Calculated properties

## RuPdZnTe in P-4m2, (001) surface
DFT (r2SCAN) results
electron work function: 4.46 eV

## BN in F4̄3m
hybrid DFT (HSE06) results
theoretical smallest direct band-gap energy Eg,dir: 10.65 eV
D_calc: 3.54 g/cm³
measured: density 3.49 g/cm³ (cubic, polycrystal, compact pressed at 2440 C, no residual graphitic BN, water immersion); BN (hexagonal (layered), P63/mmc): smallest direct gap 6.42 eV (film, 300 K, photocurrent excitation spectroscopy)

## Ba₅Sb₂O₂ in Cmmm
DFT (r2SCAN) results
formation energy per atom: -1.97 eV/atom

## K6SeS2 in Immm
DFT (r2SCAN) results
theoretical smallest direct band-gap energy Eg,dir: 2.65 eV
theoretical electronic band gap Eg with SOC included: 2.60 eV